orthorhombic GaVO4 (Cmcm, #63), uniaxially strained by +0.75% along [100]
functional: PET-OMat-S+D3(BJ) (machine-learned potential)
cell volume per atom: 11.8 Å3/atom

trigonal Ge9Si2C (P3m1, #156)
functional: r²SCAN
cell volume per atom: 20.5 Å3/atom

LaB4C4 (P-6m2)
functional: MS2
cell volume per atom: 12.9 Å3/atom

hexagonal Zr3Ti3Sn2Ge (P-62m, #189)
functional: HSE06
cell volume per atom: 19.8 Å3/atom

trigonal NiAgCu2In2 (P3m1, #156)
functional: BLYP
cell volume per atom: 17.2 Å3/atom

tetragonal Mn14FeCo (P4/mmm, #123)
functional: MACE-MPA-0 (machine-learned potential)
cell volume per atom: 11.1 Å3/atom

B2 VRu (Pm-3m), at 8 GPa
functional: PBEsol
cell volume per atom: 12.8 Å3/atom
measured: VRu (Pm-3m) at ambient pressure: volume 13.50 Å³/atom (diffraction)

NpSe (Fm-3m)
functional: HSE06
cell volume per atom: 24.6 Å3/atom

P4S9 (P21/c), +2% uniaxial strain along [100]
functional: r2SCAN+D3(BJ)
cell volume per atom: 25.1 Å3/atom
measured: unstrained P4S9 (P21/c): volume 25.03 Å³/atom (diffraction)

ZrTiN2 (C2)
functional: r²SCAN
cell volume per atom: 10.9 Å3/atom

La2CoCrO6 (R-3)
functional: HSE06
cell volume per atom: 11.3 Å3/atom

monoclinic Au6In5 (C2/m, #12)
functional: PBEsol
cell volume per atom: 20.5 Å3/atom